DFT results

Compound, Symmetry, Theory, Result, measured
TiB, Pnma, GGA-PBEsol, lattice constant a 6.061 Å; b 3.034 Å; cell length c 4.528 Å; volumetric mass density 4.680 g/cc; average distance from each atom to its closest neighbor 2.070 Å; shortest bond length from Ti to its first coordination sphere 2.335 Å, "a = 6.14, c = 4.57 Å (polycrystal, Debye-Scherrer X-ray powder diffraction, on the paper's own axes), density = 4.56 g/cm³ (orthorhombic, theoretical density)"
rhombohedral ordered Cd₀.₅Zn₀.₅SnO₃, No. 146, GGA-PBE, lattice constant a 5.458 Å; cell length c 14.65 Å; volumetric mass density 6.736 g/cc; average distance from each atom to its closest neighbor 2.082 Å, -